Crystal & Space group & Case & Functional & Remark & Calculated energy gap [eV] & expt. \\
\hline
trigonal WMo$_2$S$_4$Se$_2$ & P3m1, no. 156 & +2.25% uniaxial deformation along [1$\bar{1}$00] & GFN1-xTB (tight binding) & doubtful: it relaxed to a cell whose proportions differ from the given one's by over 8% & 0.28 & - \\
tetragonal K$_2$CaH$_2$Br$_2$ & P4/mmm, no. 123 & - & LDA & - & 3.19 & - \\
InAlBi2 & Amm2 & - & r2SCAN & - & 0.00 & - \\
cubic strontium tin oxide & - & - & GW (G0W0@PBE) & - & 2.97 & SrSnO3 (Pnma): band gap = 4.0 eV (approximate value) \\
trigonal SnSSe & P3m1, no. 156 & keeping the ZrSSe lattice & HSE06@PBE & - & 1.34 & SnSSe (alloy, P-3m1): band gap = 1.59 eV (nanostructure, diffuse reflectance) \\
KLaTi2O6 & Amm2 & - & PBEsol & - & 1.82 & - \\
SnSiGeO6 & P1 & -4.5% biaxial strain in the (001) plane & HSE06@PBE & - & 4.92 & - \\
trigonal ordered W$_{0.5}$Mo$_{0.5}$S$_{1.5}$Se$_{0.5}$ & P3m1, no. 156 & - & GFN1-xTB (tight binding) & doubtful: it relaxed to a cell whose proportions differ from the given one's by over 8% & 0.71 & - \\
orthorhombic strontium hafnium oxide & Imma, no. 74 & +0.5% uniaxial deformation along [100] & HSE06@PBE & - & 5.85 & unstrained SrHfO3 (cubic perovskite, Pm-3m): band gap = 6.1 eV \\
KLaSn2O6 & P4/mmm & - & HSE06@PBE & - & 3.17 & - \\
Co4GeSi3 & R3 & - & PBE+SOC & - & 0.00 & - \\
monoclinic ordered Sn$_{0.5}$Ge$_{1.5}$SiN$_4$ & Pm, no. 6 & - & PBEsol & - & 1.96 & - \\
cubic dicopper oxide & Pn$\bar{3}$m, no. 224 & under +3% shear between [001] and [110] & HSE06 & - & 1.93 & unstrained Cu2O (Pn-3m): band gap = 2.17 eV (300 K, direct) \\
cubic aluminium nitride & Fm$\bar{3}$m, no. 225 & (110) plane strained biaxially by -4.5%, remaining dimensions unchanged & HSE06 & - & 5.37 & unstrained AlN (wurtzite, P63mc): band gap = 6.2 eV (298 K) \\
monoclinic Pb$_3$GeTeSe$_3$ & Cm, no. 8 & - & r2SCAN & - & 0.45 & - \\
rhombohedral ordered Sc$_{0.5}$In$_{0.5}$N & R$\bar{3}$m, no. 166 & - & revTPSS & - & 1.88 & - \\